Q: What does DFT-r2SCAN give for the (100) surface of Ba2InO3F (P4/nmm) (4.2 Å film)?
A: The γ<sub>surf</sub> is 0.75 J/m2.

Q: What does DFT-r2SCAN give for a Ga<sub>Mg</sub> (q = 0) center (next to 8 Au) in monoclinic GaAu<sub>6</sub>Mg<sub>5</sub> (No. 12) (supercell of 24 atoms)?
A: The mean radial shift ⟨Δr⟩ of the defect's first neighbours (negative if inward) is -0.057 Å and the maximum atomic displacement in the host lattice is 0.157 Å.

Q: What does DFT-r2SCAN give for a Fe<sub>Mn</sub> center (3-fold site) in cubic Mn<sub>23</sub>C<sub>6</sub> (No. 225) (substituted fraction x = 1/23) (remark: doubtful)?
A: The substitution energy E<sub>sub</sub> is -0.04 eV.

Task: estimate the DFT-HSE06 result for the (100) surface plane of orthorhombic V<sub>5</sub>Si (No. 65) (film thickness 4.1 Å).
Answer: near-Fermi-level density of states (DOS, window half-width ≈ 0.2 eV) 0.794 states/eV per atom

Task: estimate the SCAN result for MgAl2SeS3 (Cm) (remark: doubtful).
Answer: directionally averaged hole effective mass (harmonic mean) 1.148 m0

Q: What does DFT-r2SCAN give for trigonal PtNi<sub>3</sub>O<sub>8</sub> (No. 164) (remark: doubtful: it includes the strain energy of another functional's geometry)?
A: The enthalpy of formation is -0.79 eV/atom.

Q: What does DFT-PBEsol give for the (010) surface of Y7Pt2Se2 (Imm2) (7.5 Å film)?
A: The work function is 3.61 eV.

Q: What does DFT (LDA) give for Cu substituting for Co in Y2CoZn (Fm-3m) (1 in 8)?
A: The near-Fermi-level density of states (DOS, window half-width ≈ 0.4 eV) is 0.755 states/eV per atom.

Q: What does DFT (LDA) give for the (10-10) surface plane of hexagonal Co<sub>3</sub>U<sub>2</sub>Si (No. 194) (film thickness 4.4 Å)?
A: The magnetic moment is 0.51 μ_B/atom.

Q: What does DFT-HSE06 give for a neutral Cu vacancy in K3Cu3As2 (R-3m) (32-atom cell, from the pure elements) (remark: doubtful: it includes the strain energy of another functional's geometry)?
A: The defect formation enthalpy ΔH<sub>f</sub> is 1.36 eV.

Task: estimate the DFT-r2SCAN result for the (110) surface of Ti2WAl (Fm-3m) (4.5 Å film).
Answer: work function 3.92 eV

Task: estimate the rMS-RPBEl result for the (001) surface plane of orthorhombic Cu<sub>6</sub>NiPt<sub>5</sub> (No. 71) (film thickness 11.4 Å).
Answer: near-Fermi-level density of states (DOS, window half-width ≈ 0.2 eV) 0.810 states/eV per atom, spin polarization around the Fermi energy -28.66 % and largest local magnetic moment (spin contribution) 0.719 Bohr magnetons

Task: estimate the DFT-HSE06 result for the (001) surface of HoVO4 (I41/a) (5.5 Å film).
Answer: computed electronic band gap 4.74 eV
In experiments on bulk HoVO4 (I41/amd), the band gap is 3.79 eV (optical absorption).

Q: What does DFT-HSE06 give for a neutral Sc vacancy in a sheet of ScBiTe3 (35-atom cell) (remark: doubtful)?
A: The VBM depth below vacuum is 6.18 eV.

Q: What does DFT-r2SCAN give for a La<sub>Ba</sub> center in cubic BaB<sub>6</sub> (No. 221) (substituted fraction x = 1/8)?
A: The lattice parameter along the a axis is 4.250 Å, the average distance from the dopant site to its 24 nearest neighbors is 3.112 Å and the ΔV/V (per-atom volumes) is -1.235 %.

Q: What does DFT-PBEsol give for a thin film exposing the (010) face of AlZnZr<sub>2</sub> (thickness: approx. 8 Å, indexing: ordered cell, substitution: Mg for outermost Al)?
A: The work function is 3.38 eV.

Task: estimate the DFT-r2SCAN result for the (11-20) surface plane of rhombohedral ZrYHCl (No. 160) (film thickness 5.3 Å).
Answer: work function 2.94 eV

Task: estimate the r2SCAN+rVV10 result for the (100) surface of Fe3Ni2 (Pmna) (8.0 Å film) (remark: doubtful: it includes the strain energy of another functional's geometry).
Answer: γ<sub>surf</sub> 2.64 J/m2

Q: What does DFT-r2SCAN give for the (110) surface plane of tetragonal Rh<sub>4</sub>Sc (No. 87) (film thickness 12.9 Å)?
A: The γ<sub>surf</sub> is 2.66 J/m2.

Q: What does DFT (LDA) give for a neutral H interstitial in Cu7P (Fm-3m) (32-atom cell)?
A: The near-Fermi-level density of states (DOS, window half-width ≈ 0.4 eV) is 0.278 states/eV per atom.

Task: estimate the DFT-PBEsol result for the (110) surface plane of cubic GaCu<sub>2</sub>Mn (No. 225) (film thickness 8.3 Å) (remark: doubtful).
Answer: spin polarization around the Fermi energy -20.67 %

Q: What does SevenNet-l3i5 (machine-learned potential) give for the (100) surface plane of orthorhombic Al<sub>2</sub>ScLaO<sub>6</sub> (No. 44) (film thickness 10.6 Å) (remark: doubtful: the cells may differ in a second way, such as a distortion that only some of them made, so their differences needn't come from the stated change)?
A: The γ<sub>surf</sub> is 1.03 J/m2.

Q: What does r2SCAN+SOC give for an As<sub>Sb</sub> center in rhombohedral Au<sub>3</sub>Sb<sub>2</sub> (No. 166) (substituted fraction x = 1/14)?
A: The near-Fermi-level density of states (DOS, window half-width ≈ 0.4 eV) is 0.431 states/eV per atom.

Task: estimate the DFT-HSE06 result for the (010) surface plane of monoclinic W<sub>3</sub>Ta<sub>4</sub> (No. 8) (film thickness 8.0 Å).
Answer: near-Fermi-level density of states (DOS, window half-width ≈ 0.2 eV) 0.595 states/eV per atom

Task: estimate the rVV10 result for monoclinic CuSO<sub>4</sub> (No. 11) (remark: not the ground state).
Answer: magnetic moment 0.17 μ_B/atom

Task: estimate the DFT (LDA) result for the (001) surface plane of orthorhombic Zn<sub>2</sub>PdBa (No. 63) (film thickness 7.6 Å) (remark: doubtful: it includes the strain energy of another functional's geometry).
Answer: γ<sub>surf</sub> 0.82 J/m2

Q: What does DFT-PBEsol give for a thin film exposing the (110) face of Al<sub>2</sub>Ru<sub>3</sub>W (roughly 8 Å in thickness, corresponding to a {110} face of the cubic parent)?
A: The work function is 4.91 eV.

Q: What does MACE-MPA-0 (machine-learned potential) give for hexagonal Ga<sub>3</sub>AlCoRuSc<sub>3</sub> (No. 174)?
A: The V/N is 16.6 Å^3/atom.

Q: What does SevenNet-0 (machine-learned potential) give for a Ga<sub>Al</sub> center (next to 3 Ag and 9 Al) in rhombohedral AlAg (No. 166) (substituted fraction x = 1/16)?
A: The substitution energy E<sub>sub</sub> is 0.06 eV.

Task: estimate the DFT (LDA) result for NiAu2Zn (P4mm).
Answer: near-Fermi-level density of states (DOS, window half-width ≈ 0.2 eV) 0.403 states/eV per atom and average v<sub>F</sub> 6.347 10⁵ m/s

Q: What does rVV10 give for rhombohedral Hf<sub>4</sub>TeSe<sub>3</sub>H<sub>4</sub>I<sub>4</sub> (No. 160)?
A: The V/N is 21.8 Å^3/atom.

Task: estimate the DFT-HSE06 result for the (11-20) surface plane of trigonal Zn<sub>2</sub>MgN<sub>2</sub> (No. 164) (film thickness 6.6 Å).
Answer: computed electronic band gap 1.72 eV